At the rev-vdW-DF2 level, δ-tantalum nitride [Fm3̄m] shows a mean atomic volume of 10.7 A^3/atom. Measurements on TaN (P6/mmm) find a volume of 11.28 Å³/atom (diffraction). According to PET-OMAD, harmonic, on a structure that the potential relaxed and DFT didn't, tetrapotassium hexaniobate [Pna2₁] (remark: without LO-TO splitting) has a maximum zone-center phonon frequency (no LO-TO splitting) of 886 1/cm. According to B3LYP, Pt2Si [I4/mmm] has a mean atomic volume of 16.0 A^3/atom. Experimentally, it has a volume of 15.49 Å³/atom (diffraction). According to HSE, Na5Al3F14 [P4/mnc] has a mean atomic volume of 11.8 A^3/atom. When it is measured, the volume is 11.63 Å³/atom (diffraction). According to r²SCAN+rVV10, rutile manganese(II) fluoride has a lattice parameter a of 4.844 Å and a c-axis lattice parameter of 3.288 Å. When it is measured, a = 4.873, c = 3.31 Å (rutile). According to RPBE, brannerite-type MgV2O6 [C2/m] (remark: it relaxed far from the starting structure) has a formation energy per atom of -2.38 eV/atom. In the lab, it shows a formation enthalpy of -2200.5 kJ/mol, or -2.5341 eV/atom (298 K). According to PBE+U, rutile nickel fluoride [P4₂/mnm] has an elastic stiffness constant C33 of 194 GPa, an elastic stiffness constant C44 of 40.7 GPa and an elastic stiffness constant C66 of 86.9 GPa. Experiment gives it a C33 of 220.8 GPa (300 K, ultrasonic pulse superposition), a C44 of 46.5 GPa (300 K, ultrasonic pulse superposition) and a C66 of 99.4 GPa (300 K, ultrasonic pulse superposition). According to revPBE, Os₂RbO₆ [Fd3̄m] has a mean atomic volume of 15.0 A^3/atom. Experimentally, Os2RbO6 (Fd-3m) has a volume of 14.37 Å³/atom (300 K, diffraction). At the HSE06+D3 level, spinel-type potassium tetracyanozincate shows an incompressibility of 19 GPa. At the revPBE level, ZrIr [Pm-3m] shows a mean atomic volume of 18.3 A^3/atom. In the lab, ZrIr (Pm-3m) shows a volume of 18.26 Å³/atom (diffraction). At the rVV10 level, C15 Zn₂Zr shows a net magnetic moment μ of 0.27 μ_B/atom. In the lab, it shows a saturation moment per atom of 0.04 μB (0 K, sample A). At the revPBE+D3 level, clausthalite (lead selenide) shows an ε(0) of 118.0. In the lab, PbSe (Fm-3m) shows a static permittivity of 280 (Lyddane-Sachs-Teller relation with measured phonon frequencies). According to HSE06+D3, cobalt(II,III) oxide [Fd3̄m] (remark: D3 may have made this false) has a mean atomic volume of 9.2 A^3/atom. In the lab, it shows a volume of 9.37 Å³/atom (diffraction). According to revPBE+D3, dhcp lanthanum [P6₃/mmc] has a lattice parameter a of 3.645 Å and a c-axis lattice parameter of 11.681 Å. As measured, it has a = 3.772 Å (double hexagonal close-packed (alpha)). According to HSE, green phase CuTm₂BaO₅ (remark: 4f moments left out) has a spin moment at the Cu site of 0.71 Bohr magnetons. According to HSEsol, zircon-type holmium orthovanadate has a lattice parameter a of 7.032 Å and a c-axis lattice parameter of 6.187 Å. In experiments on it, a = 7.122, c = 6.289 Å (tetragonal zircon type, 300 K, powder XRD). According to r²SCAN0, chalcopyrite silver aluminum selenide (structure relaxed at the r²SCAN level) has a computed E_g of 3.30 eV. In the lab, it shows a band gap of 2.55 eV (chalcopyrite). According to r²SCANh, tetragonal zirconium trialuminide has a lattice parameter a of 3.996 Å and a c-axis lattice parameter of 17.198 Å. Measurements on ZrAl3 (I4/mmm) find a = 4.007, c = 17.286 Å (D0_23). At the GGA-PBE level, Rb₄GeP₄Se₁₂ [Pca2₁] shows a formation energy per atom of -0.56 eV/atom. At the GGA-PBE level, A15 GaCr₃ shows a formation energy per atom of -0.04 eV/atom. In the lab, it shows a formation enthalpy of -47.2 kJ/mol (powder, 298 K, direct synthesis calorimetry). According to HLE17, HgBaS₂ [Pmc2₁] (structure relaxed with r2SCAN+rVV10) has a computed direct gap E_g^dir of 1.64 eV. According to rVV10, rock-salt EuS [Fm-3m] has an elastic stiffness constant C33 of 150 GPa, an elastic stiffness constant C44 of 28.3 GPa and an elastic stiffness constant C66 of 28.3 GPa. In the lab, it shows a C44 of 27 GPa (ultrasonic velocity). At the HSE06+D3 level, SnCdNa₂S₄ [C2] shows a formation energy per atom of -0.92 eV/atom. At the r²SCAN with its own U and V level, ScGdS₃ [Pnma] (structure relaxed at the r²SCAN level) shows a computed E_g of 2.44 eV. In the lab, it shows a band gap of 2.1 eV (optical band gap).